DFT results

tetragonal Be3Co13Mn2Si2 (space group I4/mmm) by r²SCAN => crystallographic density Dx 7.67 g/cc, atomisation energy per atom 4.67 eV/atom, density of states at the Fermi level 0.31 per eV per atom
tetragonal BCoMn (space group P4/mbm) by r²SCAN => in-plane strain for the best match to the Si(001) substrate without symmetry breaking 5.3 %, MCIA on the silicon (001) substrate for mismatch up to 2% 133 Å², ε_misfit for the best simple lattice match to Si(001) without symmetry breaking 5.3 %, strain ε at the optimal simple lattice match with Si(001) 5.3 %
tetragonal H2O4SiSr (space group P4bm) by r²SCAN => volume 10.9 Å3/atom
cubic perovskite Cl3MnRb by r2SCAN+U => crystallographic density Dx 3.14 g/cc, energy relative to competing phases -7 meV atom⁻¹; vs expt.: Cl3MnRb (hexagonal, hexagonal BaTiO3 type, P63/mmc): density 3.09 g/cm³ (pycnometry)
orthorhombic MnN2Si (space group Pna21) by r²SCAN => magnetic moment per atom 0.00 μ_B/atom
monoclinic As4FeMn3Sr2 (space group Cm) by r²SCAN => E_f -0.82 eV/atom
MnBe (space group Pm-3m), double counting: fixed, kelvin: 600 by PBEsol+DMFT at 600 K with a fixed double counting => minimum of the magnetic-ion character at the VBM and at the CBM (DMFT, 0 if gapless or if the gap is set by a wide band) 0.0 %
La2Mn2O3Se2 (space group I4/mmm) by HSE => calculated Eg 2.99 eV; vs expt.: optical gap 1.38 eV (powder, absorption onset)
cubic MnP (space group Fm-3m) by r²SCAN => magnetic moment per atom 1.93 μ_B/atom; vs expt.: MnP (B31, Pnma): saturation moment per atom 0.6 μB (2S per Mn from saturation magnetization)
double perovskite Ba2O6WZn by r²SCAN => volume 13.4 Å3/atom; vs expt.: volume 13.37 Å³/atom (diffraction)
perovskite CrO3Sr by r²SCAN => E_f -2.68 eV/atom
tetragonal BeCo5MnSi (space group P4/mmm) by r²SCAN => crystallographic density Dx 7.66 g/cc, atomisation energy per atom 4.67 eV/atom, density of states at the Fermi level 0.26 per eV per atom
Ba3Pb2Fe4O11 (space group I4/mmm) by r²SCAN => volume 15.4 Å3/atom
MnFe6PtN2 (space group P4/mmm) by r²SCAN => magnetic moment per atom 2.04 μ_B/atom
trigonal FeLaMnO6 (space group P312) by r2SCAN+U => max. atomic moment 2.63 μ_B, net magnetization 0.00 T, energy by which FM order is favored over the best competing order -52 meV per magnetic atom
Cs2MnCl5 (space group P4/mmm) by r2SCAN+U+rVV10 => crystallographic density Dx 3.20 g/cc, energy relative to competing phases 4 meV atom⁻¹
Cu2MnAl-type AlCoMn2 by r²SCAN => max. atomic moment 3.37 μ_B, net magnetization 1.87 T, Fermi-level spin polarization magnitude 9 %, energy by which FM order is favored over the best competing order 103 meV per magnetic atom; vs expt.: AlCoMn2 (F-43m): saturation moment per atom 0.515 μB (polycrystal, 5 K, SQUID VSM magnetisation)
hexagonal BeNi4Zr (space group P6/mmm) by r²SCAN => crystallographic density Dx 7.80 g/cc, energy relative to competing phases 84 meV atom⁻¹, atomisation energy per atom 5.05 eV/atom, density of states at the Fermi level 0.52 per eV per atom
tetragonal ordered YMnGe0.5Si0.5 (space group P4mm) by r²SCAN => magnetic moment per atom 0.00 μ_B/atom
Sr3NiO4 (space group Pm-3m) by r²SCAN => max. atomic moment 1.60 μ_B, net magnetization 0.00 T, energy by which FM order is favored over the best competing order -87 meV per magnetic atom
tetragonal Be2CoS3 (space group I-4m2) by r²SCAN => crystallographic density Dx 3.07 g/cc, energy relative to competing phases 30 meV atom⁻¹, atomisation energy per atom 4.49 eV/atom
tetragonal CsPSr (space group P4/nmm) by r²SCAN => magnetic moment per atom 0.00 μ_B/atom
LiCl (space group F-43m), (110) surface by HSE06, with the vacuum from r2SCAN => HSE06 depth of the valence band maximum below the vacuum level 8.57 eV, electron affinity χ calculated with HSE06 1.19 eV
hexagonal BrCLu2 (space group P63/mmc) by r²SCAN (remark: the crystal is unstable) => energy released upon reaction with solid Mg 0.00 eV/atom
CuAl2-type FeSn2 by GGA-PBE => max. atomic moment 1.93 μ_B, net magnetization 0.00 T, Fermi-level spin polarization magnitude 0.0 %, energy by which FM order is favored over the best competing order -41 meV per magnetic atom; vs expt.: ordered moment 1.64 μB (C16 (CuAl2 type), for Fe, 5 K)
tetragonal Ba3O5Si (space group I4/mcm) by HSE => calculated direct band gap 5.04 eV
hexagonal BrCSc2 (space group P63/mmc) by r²SCAN => volume 17.3 Å3/atom
B2 HfRu (space group Pm-3m) by r²SCAN => bulk elastic modulus 209 GPa
tetragonal Ba2CuO6Te (space group I4/mmm) by r²SCAN => E_f -2.00 eV/atom
tetragonal AlCr2 (space group I4/mmm) by r²SCAN => E_f -0.15 eV/atom; vs expt.: formation enthalpy -32.7 kJ/mol, or -0.113 eV/atom (C11)
tetragonal BaFeN2 (space group I-42d) by r²SCAN => calculated Eg 0.00 eV
rhombohedral FeF3 (space group R-3c) by r2SCAN+U => in-plane strain for the best match to the Ni(111) substrate without symmetry breaking 4.4 %, MCIA on the nickel (111) substrate for mismatch up to 2% 68 Å², strain ε at the optimal simple lattice match with Ni(111) 4.4 %